First-principles data

* tetragonal InSb2AlN4 [P-4m2, No. 115]: GGA-PBEsol average volume per atom 15 Å³/atom
* orthorhombic ordered Hf0.5Ti0.5Si [Cmmm, No. 65]: GGA-PBEsol D(E) averaged from about 0.2 eV below to about 0.2 eV above E_F 0.492 states/eV per atom, average band velocity magnitude at E_F 4.049 10⁵ m/s
* monoclinic LiAgV2O6 [C2/c, No. 15]: PBE+U magnetic moment per atom 0.0 μ_B/atom
* tetragonal Pb2HfSnO6 [P4/mmm, No. 123], external pressure of 10 GPa: GGA-PBEsol average volume per atom 13 Å³/atom
* hcp Zn: GGA-PBE D(E) averaged from about 0.2 eV below to about 0.2 eV above E_F 0.180 states/eV per atom, average band velocity magnitude at E_F 14.39 10⁵ m/s, ħω_p (directional average) 9.268 eV, Drude ħω_p (ab-plane component) 8.340 eV, bare c-axis plasma frequency ω_p,c 10.89 eV, orientationally averaged ρλ figure of merit 9.401 10⁻¹⁶ Ω m² [observed: plasma energy = 10.01 eV, plasma energy = 10 eV]
* Zn2SeTe [P3m1]: WC direction-averaged hole mass m_h (harmonic mean) 0.191 m_0
* rock-salt ZrN [Fm-3m]: GGA-PBEsol (remark: doubtful) average band velocity magnitude at E_F 10.30 10⁵ m/s
* tetragonal ordered Sn0.5Ge0.5 [I-4m2, No. 119], ε_[110] = +3.6%, uniaxial: GGA-PBE D(E) averaged from about 0.2 eV below to about 0.2 eV above E_F 0.478 states/eV per atom, average band velocity magnitude at E_F 12.01 10⁵ m/s, σ_uniaxial (tensile > 0) 2.883 GPa
* tetragonal Fe2Co3Ni3 [P-4m2, No. 115]: GGA-PBEsol magnetic moment per atom 1.5 μ_B/atom
* MgZn5Se3Te3 [P3m1], on the lattice of CdZn5Se3Te3: WC theoretical E_g^dir 0.610 eV
* orthorhombic MgGeAs2 [Pna21, No. 33]: MS2 theoretical VBM–CBM gap 1.3 eV
* WVSSe3, sheet: GGA-PBEsol enthalpy of formation -0.7 eV/atom
* orthorhombic BaSrTi2O6 [Amm2, No. 38], under biaxial strain of +4.5% in the (001) plane: rigid-ion Morse (force field) (remark: doubtful) strain energy 49.70 meV per atom, mean in-plane normal stress in the tension-positive convention 13.21 GPa
* Heusler Ni2MnSn [Fm-3m], -1.5% biaxial strain in the (111) plane: GGA-PBEsol D(E) averaged from about 0.2 eV below to about 0.2 eV above E_F 0.647 states/eV per atom, average band velocity magnitude at E_F 4.404 10⁵ m/s, DOS spin polarization near E_F -28.84 %, largest atomic spin magnetic moment 3.435 Bohr magnetons, strain energy 6.107 meV per atom, mean in-plane normal stress in the tension-positive convention -4.881 GPa
* wurtzite GaN [P63mc], +2.4% biaxial strain in the (11-20) plane: GGA-PBE average volume per atom 13 Å³/atom [observed: unstrained GaN (P63mc): volume = 11.52 Å³/atom (diffraction)]
* orthorhombic FeVO4 [Cmcm, No. 63], shear strain of +2.25% between the [001] and [010] directions: RPBE (remark: not the ground state) magnetic moment per atom 0.8 μ_B/atom
* rhombohedral Fe4SbP10 [R3m, No. 160]: GGA-PBE theoretical E_CBM − E_VBM over the mesh k-points only (may exceed the true E_g, taken as 0 if below 0.1 eV) 0.00 eV
* Zr2TiPdSi4 [Pm]: GGA-PBE average volume per atom 17 Å³/atom
* tetragonal SiS2 [I-42d], +0.8% biaxial strain in the (001) plane: r²SCAN strain energy 0.061 meV per atom, mean in-plane normal stress in the tension-positive convention 0.210 GPa
* triclinic InGaAl2S5O [P1, No. 1], under biaxial strain of +1.5% in the (001) plane: r²SCAN electron effective mass 0.23 m_0
* RbLiS [P4/nmm]: PBEsol+D3(BJ) enthalpy of formation -1.4 eV/atom
* monoclinic TiSiC2 [Cm, No. 8], external pressure of 6 GPa: GGA-PBE a-axis length 36.47 Å, b 3.176 Å, lattice parameter c 5.549 Å, density ρ 3.619 g/cm^3, mean nearest-neighbour distance 1.912 Å, shortest bond length from Ti to its first coordination sphere 1.963 Å
* SnCuO2, free-standing 2D crystal: GGA-PBE (remark: doubtful) workfunction 5.1 eV
* 2H-InAs: GGA-PBEsol enthalpy of formation -0.2 eV/atom [observed: InAs (F-43m): formation enthalpy = -58.6 kJ/mol (298 K)]
* CGeSi4 [Imm2], -1.5% uniaxial strain along [100]: GGA-PBEsol a-axis length 3.533 Å, b 3.606 Å, lattice parameter c 15.57 Å, density ρ 3.297 g/cm^3, mean nearest-neighbour distance 2.162 Å, shortest bond length from Ge to its first coordination sphere 2.313 Å
* orthorhombic Cu2MnSn [Cmcm, No. 63], under biaxial strain of -0.75% in the (100) plane: PET-OMat-S (machine-learned potential) strain energy 0.759 meV per atom, mean in-plane normal stress in the tension-positive convention -1.103 GPa
* rock-salt HfC [Fm-3m, No. 225]: GGA-PBE Poisson's ratio (Voigt–Reuss–Hill average) 0.191, polycrystalline longitudinal sound velocity 6.210 km s⁻¹, polycrystalline transverse sound velocity 3.837 km s⁻¹, Debye characteristic temperature from elastic data 543.2 K [observed: Poisson's ratio = 0.17 (298 K), Debye temperature = 553 K (from elastic constants, per gram-atom of alloy)]
* lisitsynite (KBSi2O6), external pressure of 4.5 GPa: PET-OMAD-S+D3(BJ) (machine-learned potential) average volume per atom 11 Å³/atom [observed: KBSi2O6 (P212121) at ambient pressure: volume = 12.23 Å³/atom (diffraction)]
* monoclinic Zr2TiMoS8 [P2/m, No. 10], ε_[100] = -2%, uniaxial: rev-vdW-DF2 a-axis length 5.899 Å, b 3.478 Å, lattice parameter c 11.54 Å, density ρ 4.088 g/cm^3, mean nearest-neighbour distance 2.457 Å, shortest bond length from Mo to its first coordination sphere 2.451 Å
* cubic Fe [Fm-3m, No. 225]: GGA-PBE (remark: doubtful) bulk elastic modulus 284 GPa [observed: Fe (α, Im-3m): bulk modulus = 170 GPa]
* ScCu2PS2 [I4/mmm]: r²SCAN D(E) averaged from about 0.2 eV below to about 0.2 eV above E_F 0.723 states/eV per atom
* orthorhombic Ge [Cmcm, No. 63]: Tersoff (force field) average volume per atom 25 Å³/atom [observed: Ge (Fd-3m): volume = 22.63 Å³/atom (diffraction)]